Simulation summary

| compound | symmetry | method | remark | result | expt. |
|---|---|---|---|---|---|
| AuBrHgS | Pmma | a learned potential, which relaxed it where DFT didn't | - | volume from machine-learning force field relaxation without DFT refinement 24.73 Å³ per atom; energy of formation from structural optimisation using only a machine-learning force field -0.153 eV atom⁻¹; energy relative to competing phases after MLIP-only relaxation 136 meV per atom | - |
| Mg2CdBi2 | Pbcn | r2SCAN meta-GGA | - | formation energy -0.2 eV atom⁻¹ | - |
| α-HfIN | - | r2SCAN+D3 | - | mean atomic volume 24 Å³ per atom | - |
| BrMnSbSe2 | Pnma | r2SCAN+rVV10 | - | formation energy -0.7 eV atom⁻¹ | - |
| GaO4V | I-4 | r2SCAN meta-GGA | - | ρ_calc 2.63 g cm⁻³; cohesive energy E_c 5.44 eV atom⁻¹ | - |
| Ti2VBr6 | Pnn2 | r2SCAN+rVV10 | the magnetic order is undecided | net magnetization 0.3 μ_B/atom | - |
| cubic perovskite CdF3Tl | - | DFT (PBE) | - | net magnetization 0.0 μ_B/atom | - |
| Ga2Se4Sr | Cccm | r2SCAN meta-GGA | - | net magnetization 0.0 μ_B/atom | - |
| Cl6H8N2Ru | I4/mmm | r2SCAN+rVV10 | - | ρ_calc 2.54 g cm⁻³; energy above the lowest-energy combination of other phases -32 meV per atom; cohesive energy E_c 3.28 eV atom⁻¹ | - |
| RaBaTi2Se6 | Pmc21 | r2SCAN meta-GGA | - | formation energy -1.8 eV atom⁻¹ | - |
| NiSi3Sr | I4mm | r2SCAN meta-GGA | - | elastic shear modulus 63 GPa; tensile modulus 155 GPa | - |
| S4ThY2 | Cmmm | r2SCAN meta-GGA | - | incompressibility 65 GPa | - |
| Br6CaTh | Pmma | r2SCAN+rVV10 | - | theoretical band gap E_g 2.6 eV | - |
| BC8Ce | C2/m | DFT (PBE) | - | theoretical band gap E_g 0.0 eV | - |
| AsB2Hf3Re3 | P-6 | r2SCAN meta-GGA | - | formation energy -0.7 eV atom⁻¹ | - |
| AlN3Ti4 | P6_3/mmc | DFT (PBE) | - | mean atomic volume 11 Å³ per atom | volume 11.33 Å³/atom (diffraction) |
| MgO3Si | Cc | r2SCAN meta-GGA | - | net magnetization 0.0 μ_B/atom | - |
| Cl4H5O5P3 | P1 | r2SCAN+D3 | - | formation energy -1.2 eV atom⁻¹ | - |
| CdHf4In2 | Cmmm | r2SCAN meta-GGA | - | mean atomic volume 21 Å³ per atom | - |
| Ag3AsO4 | I-42m | r2SCAN+rVV10 | - | mean atomic volume 15 Å³ per atom | Ag3AsO4 (P-43n): volume 14.31 Å³/atom (diffraction) |
| corundum-type In2O3 | R-3c | r2SCAN meta-GGA | - | formation energy -1.8 eV atom⁻¹ | formation enthalpy -925.92 kJ/mol (α, 298 K) |
| orthorhombic Cl3KMg | - | HSE06 hybrid DFT | - | theoretical minimum direct energy gap 6.27 eV | - |
| F6SiSr | I4/m | DFT (PBE) | - | ρ_calc 2.73 g cm⁻³; energy above the lowest-energy combination of other phases -53 meV per atom; cohesive energy E_c 5.14 eV atom⁻¹ | - |
| BrCu | P4_2/m | PBE+D3 | - | mean atomic volume 22 Å³ per atom | BrCu (F-43m): volume 23.03 Å³/atom (diffraction) |
| B4IrYb | Cmmm | r2SCAN meta-GGA | - | elastic shear modulus 168.7 GPa; tensile modulus 406 GPa | - |
| Al5CuMn | Cmc2_1 | r2SCAN meta-GGA | the magnetic order is undecided | net magnetization 0.2 μ_B/atom | - |
| CsF6Sb | P6_322 | r2SCAN meta-GGA | - | mean atomic volume 25 Å³ per atom | CsF6Sb (R-3): volume 18.62 Å³/atom (diffraction) |
| Br5Re3S2 | R3 | r2SCAN+rVV10 | - | ρ_calc 5.81 g cm⁻³; energy above the lowest-energy combination of other phases 44 meV per atom; cohesive energy E_c 4.27 eV atom⁻¹ | - |
| Cl6TbY | P-6 | vdW-DF-cx | - | formation energy -2.5 eV atom⁻¹ | - |
| tetragonal BaNi2As2 | I4/mmm | r2SCAN+rVV10 | - | ρ_calc 6.80 g cm⁻³; energy above the lowest-energy combination of other phases -7 meV per atom; cohesive energy E_c 4.39 eV atom⁻¹; density of states at the Fermi level 0.69 per eV per atom | - |
| Rb3Au2Br | Cmmm | r2SCAN meta-GGA | - | ρ_calc 5.17 g cm⁻³; energy above the lowest-energy combination of other phases 24 meV per atom; cohesive energy E_c 2.59 eV atom⁻¹ | - |
| Br3RbTl | P2_1/c | HSE06 hybrid DFT | - | theoretical band gap E_g 2.3 eV | - |